Simulation summary

rock-salt rubidium chloride / DFT-HSE06 / volume 37 Å³ per atom; vs experiment: volume = 35.60 Å³/atom (diffraction)
CeAl2 (space group Fd-3m) / PBE+D3 / volume 20 Å³ per atom; vs experiment: volume = 21.74 Å³/atom (diffraction)